HgMg3Zn2S4Se2 (space group Cm) | r2SCAN | volume per atom: 23.2 Å³/atom
NiVSi (space group F-43m), Fe dopant on a Ni site, x_Fe = 25% | PBEsol (remark: doubtful) | DOS within ~0.4 eV of EF: 0.670 states/eV per atom | degree of spin polarisation around EF: 37.99 %
Ga2NAs (space group P3m1), (11-20) surface, 7.3 Å film | PBE+D3(BJ) | electron affinity (EA): 4.34 eV
SnTiS₄ (space group Imma) | PET-MAD-S 1.6 (machine-learned potential) | volume per atom: 21.8 Å³/atom
wurtzite indium(III) antimonide (space group P6₃mc) | PBE | volume per atom: 36.8 Å³/atom; vs measured: InSb (F-43m): volume 34.12 Å³/atom (diffraction)
PbSc₃C (space group P4/mmm), biaxially strained by -1.5% in the ordered crystal's own (001) plane | PBE+SOC | DOS within ~0.4 eV of EF: 0.468 states/eV per atom
Ti3VO8 (space group Cm) | WC (remark: doubtful: it includes the strain energy of another functional's geometry) | enthalpy of formation: -2.91 eV/atom
ordered CuI₀.₇₅Br₀.₂₅ (space group P-43m) | PBE0 | computed energy gap: 3.25 eV
Zn₂MgTe₃ (11-20) surface (space group P3m1), 4.4 Å slab | r2SCAN | mean nearest-neighbor separation: 2.597 Å | distance between the top and bottom atomic planes of the slab: 2.872 Å | shortest interatomic distance d_min: 2.566 Å
CaMg2As2 (space group P-3m1) | PBE | length of lattice vector a: 4.378 Å | unit-cell parameter c: 7.146 Å; vs measured: a = 4.34, c = 7.13 Å (CaAl2Si2 type, trigonal, literature diffraction)
Ag₂ReCl₆ (space group R-3), nanosheet, thickness 1 layer | LDA | magnetic moment: 0.01 μB/atom
CrTiSb₂ (space group P-3m1) | PET-OMat-S (machine-learned potential) | volume per atom: 21.3 Å³/atom